Simulation summary

- PtCu$_{5}$ in #189: EAM (force field) volume 11.7 Å³/atom
- VSn$_{2}$S$_{3}$Se$_{3}$ in #146: HSE06+D3(BJ) volume 21.7 Å³/atom
- Sr$_{3}$Sc$_{2}$O$_{5}$S in #123: DFT-PBEsol volume 15.9 Å³/atom
- ZrTiN$_{2}$ in #187: DFT-r2SCAN volume 10.8 Å³/atom
- D019 Ni$_{3}$Sn, uniaxial [1-100] strain of +2.4%: DFT-HSE06 volume 12.6 Å³/atom [experiment: unstrained Ni3Sn (P63/mmc): volume = 12.89 Å³/atom (diffraction)]
- HfCuGaAl in #47: DFT-r2SCAN volume 15.7 Å³/atom
- MgSiO3 in R32, at 4 GPa: PET-OMAD-S (machine-learned potential) volume 8.6 Å³/atom [experiment: MgSiO3 (Pbca) at ambient pressure: volume = 10.43 Å³/atom (diffraction)]
- In$_{4}$AsPSb$_{2}$ in #82: DFT-r2SCAN volume 30.9 Å³/atom